Computed values

Measurements on Y2O3 (Ia-3) find a volume of 14.87 Å³/atom (diffraction). When A-type Y2O3 is calculated with LDA, the volume per atom is 12.9 Å^3/atom.